Within r2SCAN, inverse perovskite Pr3InN (remark: 4f moments left out) is found to have a net magnetic moment of 0.00 μB/atom.
Within r2SCAN, Pt<sub>9</sub>Y<sub>2</sub>Ge<sub>3</sub> [C2/c, monoclinic] is found to have a shear modulus of 45 GPa and a Young's modulus of 125 GPa.
A Fe interstitial defect (Fe<sub>i</sub>) in RuNb<sub>2</sub>B<sub>2</sub> [P4/mnc, tetragonal] was studied in r2SCAN (remark: with one B atom pushed out of its site), where its volume that one added Fe atom takes up equals 15.1 Å³.
Ga<sub>4</sub>Au<sub>4</sub>Y<sub>3</sub> [Immm, orthorhombic] was studied in r2SCAN, where its elongation of the equilibrium shape equals 1.06, its flatness of the equilibrium shape equals 1.194, its mean surface energy of the equilibrium shape equals 1.11 J/m², its formation energy of a 5 nm particle equals -0.593 eV per atom and its sphericity of the equilibrium shape equals 0.93.
In3AlP4 [P-43m] was studied in r2SCAN+rVV10, where its density equals 4.27 g/cm³, its energy above competing phases equals 9 meV/atom and its cohesive energy equals 3.67 eV/atom.
The (10-10) surface of K<sub>2</sub>Cs [P6<sub>3</sub>/mmc, hexagonal] was studied in r2SCAN+rVV10, where its surface energy equals 0.12 J/m2.
Within r2SCAN, Sc2BiO [P4/nmm] is found to have a net magnetic moment of 0.00 μB/atom.
Within r2SCAN+rVV10, Hg3In2Te6 [C2] is found to have a volume of 34.7 Å³/atom.
AlBe<sub>2</sub>AgTe<sub>4</sub> [I-4, tetragonal] was studied in HSE06 with spin-orbit coupling where it matters, averaged at 300 K, over all directions, where its mean hole mass in HSE06 equals 0.49 mₑ.
Within r2SCAN, Al<sub>2</sub>Ni<sub>3</sub>Ca [Cmmm, orthorhombic] is found to have a formation energy of -0.41 eV/atom.
Magnéli phase tetravanadium heptoxide was studied in r2SCANh, where its computed band gap equals 0.93 eV. In the lab, it shows a band gap of 0.15 eV.
scrutinyite (lead dioxide) was studied in r2SCANh, where its computed least direct gap equals 0.22 eV, its density equals 9.82 g/cm³ and its energy above competing phases equals -35 meV/atom. Measurements on it find a density of 9530 kg/m³ (α).
Sn<sub>7</sub>Cd<sub>8</sub>RuSb<sub>8</sub>As<sub>8</sub> [P1, triclinic] was studied in r2SCAN+rVV10, where its net magnetic moment equals 0.00 μB/atom.
Within r2SCAN, IrZrHf<sub>2</sub>N [Cmcm, orthorhombic] is found to have a net magnetic moment of 0.00 μB/atom.
iron diboride [Pmmn, orthorhombic] was studied in r2SCAN, where its volume equals 7.6 Å³/atom. In experiments on FeB2 (P6/mmm), the volume is 8.12 Å³/atom (diffraction).
AlNi<sub>6</sub>V [P4/mmm, tetragonal] (pair: Al V) was studied in a learned potential, where its cost of the cheapest exchange of two atoms by a learned potential, in cells that it relaxed and DFT didn't equals 0.20 eV and its height of the lowest other order in the smallest cells, or in any if it lies clearly below the crystal, by a learned potential, in cells that it relaxed and DFT didn't equals 3 meV per atom.